Computed values

Calculations on trigonal Nb<sub>2</sub>VCN<sub>2</sub> (space group P-3m1) (on the lattice of TaNb2CN2) with DFT (LDA) yield a density of states within about 0.2 eV of the Fermi level of 0.654 states/eV per atom and a largest spin moment on one atom of 0.000 μB.
Calculations on hexagonal Bi<sub>2</sub>CoZr<sub>3</sub>Hf<sub>3</sub> (space group P-62m) (-0.5% biaxial strain in the (0001) plane) with PET-MAD-S 1.6 (machine-learned potential) yield an energy relative to the unstrained cell of 0.650 meV/atom and a mean in-plane stress, positive in tension of -0.959 GPa.
Calculations on HfNi6Ge6 (space group P6/mmm) with DFT-HSE06 yield a density of states within about 0.4 eV of the Fermi level of 0.394 states/eV per atom.
With MACE-MPA-0 (machine-learned potential), we obtain for trigonal Mn<sub>2</sub>ScCaGe<sub>2</sub> (space group P-3m1) a volume of 20 Å³/atom.
With DFT-r2SCAN, we obtain for BaGdS2 (space group R-3m) (-2.4% biaxial strain in the (0001) plane) a density of states within about 0.2 eV of the Fermi level of 0.378 states/eV per atom, a mean Fermi velocity of 6.072 10⁵ m/s, a spin polarisation near the Fermi level of -7.00 % and a largest spin moment on one atom of 6.801 μB.
With DFT-PBEsol, we obtain for Fe5Pt3 (space group C2/m) a density of states within about 0.2 eV of the Fermi level of 0.886 states/eV per atom, a spin polarisation near the Fermi level of -47.83 % and a largest spin moment on one atom of 2.716 μB.
Calculations on Ba1 Ge2 Pd1 Si1 (space group #107) ((001) biaxial strain, ε = +2.25%) with DFT-PBEsol yield a volume of 21 Å³/atom.
Calculations on triclinic Pt<sub>2</sub>Ni<sub>4</sub>Fe<sub>6</sub>Mn<sub>3</sub> (space group P-1) with DFT-r2SCAN (remark: doubtful) yield an energy of formation of 0.0 eV/atom.
With SOGGA11-X, we obtain for monoclinic C<sub>10</sub>H<sub>5</sub>F<sub>5</sub>Fe (space group P2<sub>1</sub>/m) (at 1 GPa) a calculated smallest direct gap of 7.077 eV.
Calculations on orthorhombic Ni<sub>3</sub>SrB (space group Imma) with DFT-HSE06 yield a calculated band gap of 0.0 eV.
Calculations on triclinic C<sub>6</sub>H<sub>8</sub>B<sub>2</sub>O<sub>4</sub> (space group P-1) with r2SCAN+D3(BJ) yield a mean electron mass of 1.34 m_e.
Calculations on monoclinic C<sub>4</sub>H<sub>8</sub>Cl<sub>2</sub>N<sub>8</sub>Zn (space group P2<sub>1</sub>/c) (at 1.5 GPa) with PBEsol+D3 yield a calculated smallest direct gap of 4.454 eV.
With r2SCAN+rVV10, we obtain for rhombohedral COS (space group R3m) (+2% biaxial strain in the (10-10) plane) a volume of 20 Å³/atom.
Calculations on V3W2 (space group R-3m) with DFT-PBEsol yield a calculated band gap of 0.0 eV.
Calculations on tetragonal Au<sub>2</sub>Hf (space group I4/mmm) (at 9 GPa) with SevenNet-l3i5 (machine-learned potential) yield a volume of 18 Å³/atom.
With HSE06+BSE, we obtain for rhombohedral C<sub>5</sub>N<sub>4</sub> (space group R3c) (+3% biaxial strain in the (11-20) plane, other dimensions held) a median energy of the optical transitions of 10.56 eV.
With DFT-r2SCAN, we obtain for BiTlF6 (space group Fm-3m) (+1.2% uniaxial strain along [001]) an energy relative to the unstrained cell of 1.353 meV/atom and a uniaxial stress, positive in tension of 2.066 GPa.
Calculations on AlTi<sub>2</sub>N MAX phase (+1.6% uniaxial strain along [0001], other dimensions held) with DFT-r2SCAN yield a mean distance to the nearest neighbour of 2.279 Å, a shortest distance from Ti to its first shell of neighbours of 2.087 Å and a longest distance from Ti to its first shell of neighbours of 2.087 Å.
Calculations on YFeGa5 (space group P4/mmm) with PET-OMat-S (machine-learned potential) yield an energy of formation of -0.4 eV/atom.
With DFT (LDA), we obtain for orthorhombic GeSc<sub>2</sub>S<sub>4</sub> (space group Cmme) (remark: doubtful) a hole mass (harmonic mean over directions) of 0.295 m_e.
With DFT-PBEsol, we obtain for orthorhombic IrCoTi<sub>2</sub>Ge<sub>2</sub> (space group Pmc2<sub>1</sub>) a bulk modulus of 194 GPa.
With r2SCAN+D3(BJ), we obtain for monoclinic C<sub>8</sub>H<sub>20</sub>AsLiO<sub>4</sub> (space group C2/c) (at 6 GPa) a lowest optical phonon at the zone centre (negative if imaginary) of 44.84 cm⁻¹.
Experimentally, SiC (R3m) has a volume of 10.34 Å³/atom (51-layer polytype, diffraction). Calculations on 51R-SiC (space group R3m) with Tersoff (force field) yield a volume of 10 Å³/atom.
Calculations on rhombohedral SnNiCu<sub>2</sub> (space group R3m) (at 2.5 GPa) with DFT-PBEsol yield a lattice constant a of 4.202 Å, a lattice constant c of 20.61 Å, a density of 9.626 g/cm³ and a mean distance to the nearest neighbour of 2.539 Å.